ScGa3N3As (P3m1)
functional: DFT-PBEsol
remark: without LO-TO splitting
top optical phonon: 605 cm⁻¹

Ga4PBi2Sb (R3m)
functional: PET-OMAD-S (machine-learned potential)
remark: without LO-TO splitting
top optical phonon: 323 cm⁻¹

MgWO4 (Cmcm)
functional: DFT (r2SCAN)
remark: without LO-TO splitting
top optical phonon: 991 cm⁻¹
measured: MgWO4 (wolframite, P2/c): highest zone-centre phonon 916.8 cm⁻¹ (single crystal, Raman scattering)

hexagonal WH (P6$_3$/mmc), (0001) plane strained biaxially by -3%
functional: DFT (r2SCAN)
remark: without LO-TO splitting
top optical phonon: 1103 cm⁻¹

monoclinic PbK$_2$Br$_4$ (C2/m)
functional: PET-MAD-S 1.6 (machine-learned potential)
remark: without LO-TO splitting
top optical phonon: 141 cm⁻¹

trigonal HfTe$_2$ (P$\bar{3}$m1), 1 GPa
functional: HSE06+D3(BJ)
remark: without LO-TO splitting
top optical phonon: 202 cm⁻¹

triclinic GaInAg$_2$SeTe$_3$ (P1)
functional: DFT (r2SCAN)
remark: without LO-TO splitting
top optical phonon: 218 cm⁻¹

Nb2CuCS2 (P3m1), at 7.5 GPa
functional: SevenNet-0 (machine-learned potential)
remark: without LO-TO splitting
top optical phonon: 454 cm⁻¹

rhombohedral As$_2$SSe$_2$ (R$\bar{3}$m)
functional: rVV10
remark: without LO-TO splitting
top optical phonon: 245 cm⁻¹

Rh3P3I5Cl (P31m)
functional: r²SCAN+D3(BJ)
remark: without LO-TO splitting
top optical phonon: 474 cm⁻¹

orthorhombic ordered Si$_{0.5}$Ge$_{0.5}$ (Fmmm), 3 GPa
functional: PET-OMAD-S (machine-learned potential)
remark: without LO-TO splitting
top optical phonon: 511 cm⁻¹
measured: Si0.5Ge0.5 (diamond-type random alloy, Fd-3m): highest zone-centre phonon 490 cm⁻¹ (film, 300 K, Raman scattering)

hexagonal Ti$_6$SeO$_5$ (P$\bar{6}$2m), (10$\bar{1}$0) plane strained biaxially by -1%
functional: GFN1-xTB (tight binding)
remark: without LO-TO splitting
top optical phonon: 363 cm⁻¹